With r²SCAN+DMFT at 600 K with no U on the anions, we obtain for trirutile Ta$_2$VO$_6$ (double counting: following, bands: r2scan, kelvin: 600, wavelength: 633) an energy gap of the paramagnetic state in the DFT+DMFT calculation of optical properties of 2.0 eV, a DMFT reflectance at 633 nm of 18 %, a DMFT absorption coefficient at 633 nm of 0.0 per μm, a DMFT absorption onset (α = 5 μm⁻¹) in the insulating state of 2.3 eV and a DMFT solar absorptance of a 200 nm film of 24 %.

Calculations on Zn$_2$BeSe$_3$ [Cmc2$_1$, orthorhombic] with r²SCAN+rVV10 yield a formation energy of -0.86 eV atom⁻¹.

With DFT-r2SCAN, we obtain for Sc$_4$ZrP$_5$(010) [Immm, orthorhombic] a specific surface energy of 0.84 J m-2.

With r²SCAN0, we obtain for K$_2$HfO$_3$ [Cmcm, orthorhombic] a calculated band gap of 6.15 eV.

With r²SCAN+DMFT at 600 K with no U on the anions, paramagnetic, at long wavelengths, we obtain for Nb$_2$V$_4$O$_9$ [P$\bar{1}$, triclinic] a n(ω→0) from DMFT of 2.73.

Calculations on Bi$_6$IrO$_{12}$ [R$\bar{3}$, rhombohedral] with Boltzmann equation in r²SCAN (remark: without scattering by spins) yield a lattice thermal conductivity anisotropy κ$_{max}$/κ$_{min}$ at 300 K (r2SCAN) of 1.4, a lattice thermal conductivity along the least conductive direction at 300 K (r2SCAN) of 1.59 W m⁻¹ K⁻¹ and an orientation-averaged phonon thermal conductivity at 300 K from r²SCAN Boltzmann transport calculations of 1.81 W m⁻¹ K⁻¹.

With DFT-r2SCAN, we obtain for KLa$_3$Sc$_2$Ru$_4$As$_4$O$_5$ [P4/mmm, tetragonal] a net magnetization of 0.00 Bohr magnetons per atom.

With r²SCAN+rVV10, we obtain for GeTe [Cmc2$_1$, orthorhombic] an average volume per atom of 28.4 Å3/atom. Experiment gives GeTe (Fm-3m) a volume of 26.81 Å³/atom (diffraction).

Calculations on TaNbN$_2$ [P$\bar{3}$m1, trigonal] with DFT-r2SCAN yield an average volume per atom of 10.7 Å3/atom.

Calculations on Ga5P3Se3 [Pmm2] with r²SCAN+rVV10 yield an incompressibility of 63 GPa.

Calculations on NaSnCl$_3$ [R3c, rhombohedral] with r²SCAN+rVV10 yield a modulus of elasticity in shear of 4 GPa and a Young's modulus of elasticity of 11 GPa.

With r²SCAN+U, we obtain for CaCuO$_2$ [Cmcm, orthorhombic] a formation energy of -2.04 eV atom⁻¹.

Calculations on In$_2$GeSe$_4$ [P6$_3$mc, hexagonal] with r²SCAN+rVV10 yield a formation energy of -0.52 eV atom⁻¹.

Calculations on KNb(BO3)2 [R-3] with DFT-r2SCAN yield a calculated band gap of 3.21 eV.

Calculations on Be$_2$SiO$_4$ [I$\bar{4}$, tetragonal] with DFT-r2SCAN yield an average volume per atom of 8.5 Å3/atom. In the lab, Be2SiO4 (R-3) shows a volume of 8.85 Å³/atom (diffraction).

With r²SCAN+rVV10, we obtain for KHgI$_3$ [Pna2$_1$, orthorhombic] a modulus of elasticity in shear of 4 GPa and a Young's modulus of elasticity of 11 GPa.

With r²SCAN+rVV10, we obtain for the (100) surface of KAuH3 [P4/mbm] a specific surface energy of 0.31 J m-2.

Calculations on Sc$_4$AsSe$_3$ [P$\bar{3}$m1, trigonal] (spin-orbit: if heavy) with phonons alone in r²SCAN, at 300 K yield a ρ$_{ph}$(300 K) from r2SCAN with any SOC correction of 33.75 uOhm cm and a r2SCAN electron mean free path at 300 K, including any spin-orbit correction of 6.9 nm.

Calculations on KCdCl$_3$ [R$\bar{3}$, rhombohedral] with r²SCAN+rVV10 yield a net magnetization of 0.00 Bohr magnetons per atom.

Calculations on ZnSn$_2$Te [R3m, rhombohedral] with DFT-HSE06 yield a net magnetization of 0.00 Bohr magnetons per atom.

Calculations on HgCdAs$_2$P$_2$ [C2, monoclinic] with r²SCAN+rVV10 yield a volumetric mass density of 6.20 g/cc, a decomposition energy (negative if stable) of 22 meV per atom and an E$_{coh}$ per atom of 2.62 eV atom⁻¹.

With r²SCAN+rVV10, we obtain for Al$_7$Sn$_2$GeSiSb$_7$ [P3m1, trigonal] an average volume per atom of 28.9 Å3/atom.

Calculations on TlPt$_3$O$_6$ [Cmmm, orthorhombic] (spin-orbit: if heavy) with the Boltzmann equation for a metal (r²SCAN, scaled by Ziman's formula, with PBEsol's spin-orbit correction) yield a r2SCAN Ziman electron-phonon resistivity at 77 K, SOC-corrected where applicable of 40.42 uOhm cm.

Calculations on Li$_2$Ti$_3$Pd$_2$AgInAl$_2$ [Imm2, orthorhombic] with B3LYP yield a net magnetization of 0.00 Bohr magnetons per atom.

Calculations on HfSnO$_4$ [Pmmm, orthorhombic] with DFT-HSE06 yield a calculated smallest direct band-gap energy E$_g$,dir of 3.80 eV and a calculated E$_{gap}$ with SO coupling of 3.80 eV.

With G₀W₀@HSE06, we obtain for PtTiO$_4$ [Cmmm, orthorhombic] (start: HSE06) a min. E$_g$^dir (G0W0, HSE06 start) of 1.73 eV and an E$_g$^dir − E$_g$ (HSE06+G0W0) of 0.00 eV.

Calculations on Y$_3$Cu$_8$MgO$_{16}$ [P1, triclinic] with DFT-HSE06 yield a volumetric mass density of 5.91 g/cc and a decomposition energy (negative if stable) of 63 meV per atom.

Calculations on Hf(CN$_2$)$_2$ [Pbcn, orthorhombic] with DFT-r2SCAN yield an ε$_∞$ (r2SCAN) of 4.11.

With a model fitted to full electron-phonon transport (PBEsol, on bands fitted to HSE06's, with spin-orbit coupling), we obtain for wurtzite CdSe [P63mc] (carriers: holes) a p-type PF_max (averaged over directions, model fitted to full electron-phonon matrix elements) of 11 μW/(cm K²).

With r²SCAN+rVV10, we obtain for In$_3$SbTe$_2$ [Immm, orthorhombic] a width of the energy window where the principal components of Re ε differ in sign of 0.00 eV, a CIELAB chroma C*$_{ab}$ of 6, a color coordinate L* of 80, a colour coordinate a* of -4, a CIE b* of -5 and a smallest principal plasma frequency ħω_p of 5.50 eV.

With Boltzmann equation in r²SCAN, we obtain for cubic Y$_2$O$_3$ (temperature: 300, grain: 20) an orientation-averaged phonon thermal conductivity at 300 K from r²SCAN Boltzmann transport calculations of 13.29 W m⁻¹ K⁻¹, a lowest principal lattice thermal conductivity at 300 K from the phonon Boltzmann equation with r2SCAN force constants of 13.29 W m⁻¹ K⁻¹, a ratio of largest to smallest principal lattice thermal conductivity at 300 K from the phonon Boltzmann equation at the r²SCAN level of 1.00, an average frequency-normalised phonon linewidth at 300 K (Boltzmann transport, r2SCAN) of 1.26 %, a wave-like tunneling fraction of the lattice thermal conductivity at 300 K from the Boltzmann transport equation with r2SCAN of 6.66 % and a direction-averaged κ$_L$ (r2SCAN, 300 K, 20 nm grains) of 3.8 W m⁻¹ K⁻¹. In experiments on Y2O3 (Ia-3), the thermal conductivity is 13.4 W/(m K) (single crystal, undoped).

With a learned potential, quasi-harmonic to first order, on a structure that the potential relaxed and DFT didn't, we obtain for NaNiSbO$_4$ [Pmc2$_1$, orthorhombic] an average linear thermal expansion coefficient at 300 K (machine-learning potential) of 10.5 10⁻⁶/K, a mean linear thermal expansion coefficient from 300 to 1000 K predicted by a machine-learning potential of 12.1 10⁻⁶/K, a mean Grüneisen constant at 300 K using a machine-learned force field of 1.36, an α$_V$ K$_T$ (300 K, ML potential) of 3.96 MPa/K, an axial thermal expansivity along a at T = 300 K using a machine-learned force field of 7.2 10⁻⁶/K and a linear thermal expansion coefficient along the b axis at 300 K from a machine-learned potential of 9.7 10⁻⁶/K.